1. orthorhombic BiLi₃As₂Cl₂ [Fmm2, No. 42], 3 GPa: PBEsol average volume per atom 19.1 Å³/atom
2. orthorhombic GaFe₂O₄ [Imma, No. 74], (100) plane strained biaxially by +0.5%: MACE-MPA-0 (machine-learned potential) average volume per atom 11.4 Å³/atom
3. Li2NbBiO6 [R-3], -2% biaxial strain in the (11-20) plane: PBEsol average volume per atom 10.9 Å³/atom
4. FeCl2 [C2/m]: rev-vdW-DF2 (remark: not the ground state) average volume per atom 20.6 Å³/atom [expt.: FeCl2 (R-3m): volume = 21.91 Å³/atom (diffraction)]
5. monoclinic AuYH₂O₄ [Pm, No. 6]: SevenNet-0 (machine-learned potential) average volume per atom 11.3 Å³/atom
6. orthorhombic AuSbSn₂O₆ [Pmm2, No. 25]: MACE-MPA-0 (machine-learned potential) average volume per atom 14.0 Å³/atom
7. tetragonal tungsten triselenide [P4/nmm, No. 129]: PBE average volume per atom 38.1 Å³/atom
8. rhombohedral sodium yttrium tetrafluoride [R3̄m, No. 166]: PET-MAD-S 1.6 (machine-learned potential) average volume per atom 13.8 Å³/atom
9. tetragonal Tl₂Te₅ [I4/m, No. 87], (110) plane strained biaxially by +1.6%: PBE average volume per atom 38.7 Å³/atom
10. monoclinic Cu₂NCl [C2, No. 5]: PBEsol average volume per atom 14.2 Å³/atom
11. B2 caesium iodide: PBE average volume per atom 50.9 Å³/atom [expt.: volume = 47.62 Å³/atom (diffraction)]
12. monoclinic ordered Ti₀.₅Zr₀.₅Te₂ [P2/m, No. 10], uniaxially strained by +2.4% along [010]: rev-vdW-DF2 average volume per atom 28.5 Å³/atom
13. Ta3NbO10 [Amm2]: PBEsol average volume per atom 17.3 Å³/atom
14. Ag3Sn [Pm-3m]: PBEsol average volume per atom 18.7 Å³/atom [expt.: Ag3Sn (Pmmn): volume = 18.49 Å³/atom (diffraction)]
15. monoclinic GaInLi₂O₄ [C2/m, No. 12]: PBEsol average volume per atom 9.9 Å³/atom
16. tetragonal SnCdS₂ [P4mm, No. 99], 2 GPa: rev-vdW-DF2 average volume per atom 22.4 Å³/atom
17. trigonal ordered Ti₀.₅Zr₀.₅S₂ [P3m1, No. 156], uniaxially strained by -0.75% along [112̄0]: PET-MAD-S 1.6+D3(BJ) (machine-learned potential) average volume per atom 21.1 Å³/atom
18. defect chalcopyrite zinc gallium sulfide: PET-OMAD-S+D3(BJ) (machine-learned potential) average volume per atom 19.6 Å³/atom
19. W3MoSe5Te3 [P3m1]: rev-vdW-DF2 average volume per atom 22.3 Å³/atom
20. A7 elemental antimony: PBE average volume per atom 31.9 Å³/atom [expt.: volume = 30.21 Å³/atom (299 K, diffraction)]
21. trigonal HgCdSeTe [P3m1, No. 156]: Stillinger-Weber (force field) average volume per atom 30.9 Å³/atom
22. rhombohedral SnCs₂Br₃I₃ [R3m, No. 160]: TPSS average volume per atom 45.6 Å³/atom
23. Ruddlesden-Popper Ba2SnO4 [I4/mmm], -3% biaxial strain in the (110) plane: MACE-MPA-0 (machine-learned potential) average volume per atom 16.4 Å³/atom [expt.: unstrained Ba2SnO4 (I4/mmm): volume = 16.17 Å³/atom (diffraction)]
24. SbTe4 [P4/mcc]: LDA average volume per atom 30.9 Å³/atom
25. InGaS2 [P4/mmm]: SevenNet-l3i5 (machine-learned potential) average volume per atom 20.8 Å³/atom
26. monoclinic ordered Si₀.₅Ge₀.₅ [Cm, No. 8]: PET-OMat-S (machine-learned potential) average volume per atom 22.0 Å³/atom
27. rock-salt rubidium bromide: PBEsol average volume per atom 40.1 Å³/atom [expt.: volume = 40.65 Å³/atom (diffraction)]
28. tetragonal Co₂IrTa [P4/mmm, No. 123], 10 GPa: PET-MAD-S 1.6 (machine-learned potential) average volume per atom 12.4 Å³/atom
29. tetragonal potassium hexabromostannate(IV) [P4/mnc, No. 128], uniaxially strained by +2% along [100]: PBE average volume per atom 35.8 Å³/atom
30. orthorhombic ditantalum pentoxide [Cmmm, No. 65]: PBEsol average volume per atom 13.8 Å³/atom [expt.: Ta2O5 (Pmmm): volume = 12.73 Å³/atom (diffraction)]
31. galena (lead monosulfide): rev-vdW-DF2 average volume per atom 26.5 Å³/atom [expt.: volume = 26.06 Å³/atom (250 K, diffraction)]
32. tetragonal Ti₂ZrHf₂N₅ [I4/mmm, No. 139]: PET-OMat-S (machine-learned potential) average volume per atom 11.1 Å³/atom